(C6H10N2)(ClO4)2 (P-1): calculated and measured properties

### Volume
| source | value | notes |
|---|---|---|
| r2SCAN+rVV10 | 9.51 Å³/atom | calculated |
| lab | 9.88 Å³/atom | 273 K, diffraction |